{"compound": "natrotantite (Na2Ta4O11)", "method": "HSE", "theoretical minimum direct band gap [eV]": 5.20, "expt.": "smallest direct gap = 4.5 eV (powder, UV-vis diffuse reflectance)"}
{"compound": "Pb3BiV3O12", "space_group": "Cc, No. 9", "method": "BEEF-vdW", "theoretical minimum direct band gap [eV]": 2.76}
{"compound": "CsBiGeS4", "space_group": "P2_1/c, No. 14", "method": "DFT-LDA", "theoretical minimum direct band gap [eV]": 1.72}
{"compound": "wurtzite-stannite Cu2CdGeS4", "space_group": "Pmn21", "system": "on the r2SCAN structure", "method": "HSE", "theoretical minimum direct band gap [eV]": 1.68, "expt.": "band gap = 2.05 eV (orthorhombic wurtzite-like, quoted from earlier experiment)"}
{"compound": "calomel (HgCl)", "method": "HSE", "theoretical minimum direct band gap [eV]": 4.37}
{"compound": "hexagonal perovskite Ba5Nb4O15", "system": "r2SCAN-optimized structure", "method": "G0W0 from r2SCAN", "theoretical minimum direct band gap [eV]": 4.51, "expt.": "smallest direct gap = 3.9 eV (powder, diffuse reflectance)"}
{"compound": "BaHgSe2", "space_group": "Pmc2_1, No. 26", "method": "PBE0", "theoretical minimum direct band gap [eV]": 2.27, "expt.": "band gap = 1.56 eV (optical diffuse reflectance spectroscopy)"}
{"compound": "trigonal Se", "method": "HSEsol", "theoretical minimum direct band gap [eV]": 1.93, "expt.": "smallest direct gap = 1.95 eV (at an unstated temperature)"}